We ran DFT (PBEsol) on Nb2Tl4S11 (P-1, No. 2) and found that its lattice constant a is 7.671 Å, its length of lattice vector b is 8.820 Å, its c is 13.139 Å, its lattice parameter β is 88.93 degrees and its γ is 85.92 degrees. When HfMo2 (Fd-3m) is measured, a = 7.56 Å (C15 Cu2Mg type). We ran HSE06+D3 on HfMo2 (Fd-3m) and found that its lattice constant a is 7.432 Å. Measurements on Pb3Zr5 (P63/mcm) find a = 8.529, c = 5.864 Å (D8_8). We ran rVV10 on Pb3Zr5 (P63/mcm, No. 193) and found that its lattice constant a is 8.714 Å and its c is 5.909 Å. Experimentally, ZrCuCsS3 (Cmcm) has a = 3.781 Å (single crystal, 293 K, single-crystal X-ray diffraction, on the paper's own axes). When ZrCuCsS3 (Cmcm, No. 63) is calculated with HSEsol, the lattice constant a is 3.746 Å, the length of lattice vector b is 15.264 Å and the c is 9.738 Å. In experiments on Pt3Lu (Pm-3m), a = 4.027 Å (diffraction). When L12 Pt3Lu is calculated with B3LYP, the lattice constant a is 4.124 Å. Experimentally, TlGaTe2 (I4/mcm) has a = 8.429, c = 6.865 Å (diffraction). We ran revTPSS on TlGaTe2 (thallium gallium ditelluride) (I4/mcm, No. 140) and found that its lattice constant a is 8.410 Å and its c is 6.825 Å. When SnSe2 (P-3m1) is measured, a = 3.81, c = 6.14 Å (single crystal). When 1T-tin(IV) selenide is calculated with HSE06+D3, the lattice constant a is 3.784 Å and the c is 5.962 Å. In experiments on FeSe2 (Pnnm), a = 4.8 Å (oP6, on the paper's own axes). We ran revTPSS on marcasite-type iron diselenide (Pnnm, No. 58) and found that its lattice constant a is 4.758 Å, its length of lattice vector b is 5.723 Å and its c is 3.556 Å. Experimentally, Ga2Y (P6/mmm) has a = 4.217, c = 4.111 Å (diffraction). We ran vdW-DF3-opt2 on Ga2Y (P6/mmm, No. 191) and found that its lattice constant a is 4.191 Å and its c is 4.066 Å. When Mo10Ag6O33 (P-1, No. 2) is calculated with DFT (LDA) (remark: it relaxed far from the starting structure), the lattice constant a is 7.434 Å, the length of lattice vector b is 8.338 Å, the c is 11.223 Å, the α is 74.73 degrees, the lattice parameter β is 75.37 degrees and the γ is 72.58 degrees. We ran vdW-DF3-opt2 on CuCsS6 (P-1, No. 2) and found that its lattice constant a is 7.023 Å, its length of lattice vector b is 10.624 Å, its c is 11.134 Å, its α is 74.67 degrees, its lattice parameter β is 87.33 degrees and its γ is 78.55 degrees. When AgGdGe (P-62m) is measured, a = 7.154, c = 4.237 Å (single crystal, single-crystal X-ray diffraction). When AgGdGe (P-62m, No. 189) is calculated with DFT (r2SCAN), the lattice constant a is 7.192 Å and the c is 4.240 Å. As measured, CoSc2 (I4/mcm) has a = 6.375, c = 5.616 Å (CuAl2 type). We ran AM05 on CoSc2 (I4/mcm, No. 140) and found that its lattice constant a is 6.222 Å and its c is 5.547 Å. In experiments on VNa3B6O13 (P212121), a = 7.736, b = 10.188, c = 12.57 Å (273 K, diffraction, on the paper's own axes). We ran SCAN on VNa3B6O13 (P212121, No. 19) and found that its lattice constant a is 7.625 Å, its length of lattice vector b is 10.144 Å and its c is 12.375 Å. Experimentally, V5Ge3 (I4/mcm) has a = 9.55, c = 4.83 Å (W5Si3 type). When V5Ge3 (I4/mcm) is calculated with PBE+D3, the lattice constant a is 9.459 Å and the c is 4.769 Å. Measurements on MnCl2 (R-3m) find a = 3.686 Å (CdCl2 type). We ran HSE06+D3 on CdCl2-type manganese dichloride (remark: D3 may have made this false) and found that its lattice constant a is 3.658 Å and its c is 17.208 Å. Experimentally, Sr4V2O4(Se2O5)(SeO3)4 (Fdd2) has a = 12.158, b = 25.161 Å (single crystal, 296 K, single-crystal X-ray diffraction, on the paper's own axes). We ran revPBE on Sr4V2O4(Se2O5)(SeO3)4 (Fdd2) (remark: it relaxed far from the starting structure) and found that its lattice constant a is 12.401 Å, its length of lattice vector b is 26.862 Å and its c is 13.675 Å. As measured, NbNi3 (Pmmn) has a = 4.25, b = 5.11, c = 4.54 Å (diffraction, on the paper's own axes). We ran r²SCAN0 on NbNi3 (Pmmn) and found that its lattice constant a is 4.198 Å, its length of lattice vector b is 4.997 Å and its c is 4.474 Å. As measured, Zr2InC (P63/mmc) has a = 3.349 Å (powder, X-ray diffraction). We ran r²SCANh on Zr2InC MAX phase (P63/mmc) and found that its lattice constant a is 3.358 Å and its c is 15.009 Å. Experimentally, LaV2Al20 (Fd-3m) has a = 14.622 Å (diffraction). We ran AM05 on LaV2Al20 (Fd-3m) and found that its lattice constant a is 14.471 Å. In experiments on LaRhO3 (Pnma), a = 3.94 Å (perovskite type, on the paper's own axes). When perovskite lanthanum rhodium oxide is calculated with LAK, the lattice constant a is 5.824 Å, the length of lattice vector b is 8.007 Å and the c is 5.602 Å. In the lab, BaIrO3 (Pm-3m) shows a = 4.101 Å (diffraction). We ran LAK on BaIrO3 (barium iridium trioxide) (Pm-3m, No. 221) and found that its lattice constant a is 4.079 Å. Experiment gives ZrGeTe4 (Cmc21) a = 3.979, b = 15.93, c = 10.996 Å (150 K, diffraction, on the paper's own axes). When ZrGeTe4 (Cmc21, No. 36) is calculated with RPBE (remark: it relaxed far from the starting structure), the lattice constant a is 4.071 Å, the length of lattice vector b is 21.758 Å and the c is 11.284 Å. Measurements on Nb2Co4O9 (P-3c1) find a = 5.169, c = 14.127 Å (powder, 295 K, X-ray diffraction). When corundum-type Nb2Co4O9 is calculated with DFT (LDA), the lattice constant a is 4.739 Å and the c is 14.374 Å. In experiments on Re (P63/mmc), a = 2.76, c = 4.458 Å (powder X-ray diffraction). We ran optB88-vdW on hcp rhenium and found that its lattice constant a is 2.780 Å and its c is 4.480 Å. Measurements on AuNb3 (Pm-3n) find a = 5.21 Å (A15). When A15 AuNb3 is calculated with DFT (r2SCAN), the lattice constant a is 5.217 Å. As measured, NdScO3 (Pnma) has a = 5.776, b = 8.003, c = 5.576 Å (orthorhombic perovskite, Pnma setting, powder X-ray diffraction, on the paper's own axes). We ran revTPSS on NdScO3 (neodymium scandium oxide) (Pnma, No. 62) and found that its lattice constant a is 5.798 Å, its length of lattice vector b is 8.023 Å and its c is 5.581 Å. Measurements on VPt2 (Immm) find a = 2.724, b = 8.302 Å (X-ray powder diffraction, on the paper's own axes). We ran rVV10 on MoPt2-type VPt2 (Immm) and found that its lattice constant a is 2.774 Å, its length of lattice vector b is 3.842 Å and its c is 8.520 Å. In experiments on HgSe (F-43m), a = 6.08 Å (zincblende). We ran DFT (PBE) on zincblende mercuric selenide and found that its lattice constant a is 6.260 Å. Experimentally, GaTi2N (P63/mmc) has a = 3 Å. We ran HSE06+D3 on GaTi2N (P63/mmc, No. 194) and found that its lattice constant a is 2.935 Å and its c is 13.089 Å. When Sn4Ni3 (C2/m) is measured, a = 12.214, b = 4.06, c = 5.219 Å (diffraction, on the paper's own axes). We ran OFR2 on Sn4Ni3 (C2/m, No. 12) and found that its lattice constant a is 12.094 Å, its length of lattice vector b is 4.040 Å, its c is 5.191 Å and its lattice parameter β is 105.15 degrees. As measured, ScAlO3 (Pnma) has a = 5.231, b = 7.2, c = 4.936 Å (293 K, diffraction, on the paper's own axes). When orthorhombic perovskite scandium orthoaluminate is calculated with BLYP, the lattice constant a is 5.283 Å, the length of lattice vector b is 7.381 Å and the c is 5.003 Å.